PBE0 gives Na3MoO4Cl [P4/nmm] an atomic volume of 16.7 Å³ per atom. When it is measured, the volume is 16.66 Å³/atom (296 K, diffraction). PBEsol, harmonic, on the crystal relaxed again in that gives LiNiPO4 [Pnma] (remark: without LO-TO splitting) a top zone-centre optical mode of 1085 1/cm. B3LYP gives hexagonal La2O2S [P-3m1] (on the r2SCAN structure) a calculated minimum direct energy gap of 4.84 eV. SCAN gives catangasite (Ca3Ga3TaSi2O14) an a of 8.087 Å and a lattice constant c of 4.968 Å. Measurements on it find a = 8.11, c = 4.983 Å (single crystal, single-crystal X-ray diffraction). GGA-PBEsol gives gamma-TiAl an a of 2.796 Å and a lattice constant c of 4.036 Å. Experiment gives TiAl (tetragonal P4/mmm) a = 2.826, c = 4.074 Å (phase in multiphase Dy-doped Ti-Al alloy, XRD Rietveld refinement). PBE0 predicts that B2 CoAl has a C33 of 266 GPa, a C44 of 147 GPa and a C66 of 147 GPa. r²SCAN predicts that T′-Nd2CuO4 [I4/mmm] has an a of 3.947 Å and a lattice constant c of 12.258 Å. When it is measured, a = 3.94, c = 12.15 Å (tetragonal). vdW-DF2 predicts that KBH4 [P42/nmc] has a formation enthalpy of -0.51 eV/atom. When KBH4 (Fm-3m) is measured, the formation enthalpy is -226.9 kJ/mol, or -0.39194 eV/atom (single crystal, 298.15 K). LAK predicts that TiS3 [P21/m] has an atomic volume of 19.8 Å³ per atom. In the lab, TiS3 (P21/m) shows a volume of 18.12 Å³/atom (293 K, diffraction). BLYP predicts that bcc Fe [Im-3m] has a G (polycrystalline average) of 64.3 GPa, an effective isotropic Young modulus Y of 171 GPa, an isotropic Poisson's ratio of 0.331, a C11 of 240 GPa, a C12 of 133 GPa and a C13 of 133 GPa. As measured, it has a shear modulus of 83 GPa (bcc), a Young's modulus of 212 GPa (polycrystal, 293 K, flexural resonance), a Poisson's ratio of 0.28 (welded), a C11 of 230 GPa (bcc) and a C12 of 135 GPa (bcc). r²SCANh predicts that CsSCN [Pnma] has a bulk modulus B of 13 GPa. Experiment gives it a bulk modulus of 13.2 GPa (adiabatic). r²SCAN+D4 predicts that Ba3V4O13 [C2/c] has an atomic volume of 16.7 Å³ per atom. When it is measured, the volume is 16.68 Å³/atom (diffraction). HSE06+D3 predicts that HgIn2Se4 [I-4] has an a of 5.801 Å and a lattice constant c of 11.429 Å. In experiments on it, a = 5.764, c = 11.8 Å (defect chalcopyrite, 298 K). HSEsol predicts that Ba2YTaO6 [Fm-3m] has an ε∞ of 4.11. BEEF-vdW gives Ag7AsS6 [P213] a calculated bandgap of 0.61 eV. vdW-DF3-opt2 predicts that tetragonal KO2 [I4/mmm] has an a of 3.845 Å and a lattice constant c of 6.621 Å. In the lab, KO2 (I4/mmm) shows a = 5.72 Å (C11a type, tetragonal, face-centred tetragonal cell setting).